Computed values

revPBE+D3 gives Fe3Al2Si3O12 in Ia-3d (remark: D3 may have made this false) a mean atomic volume of 10 Å3/atom. When Fe3Al2Si3O12 (Ia-3d) is measured, the volume is 9.51 Å³/atom (diffraction). r2SCANh gives α-SrTa2O6 a mean atomic volume of 13 Å3/atom. When it is measured, the volume is 13.12 Å³/atom (diffraction).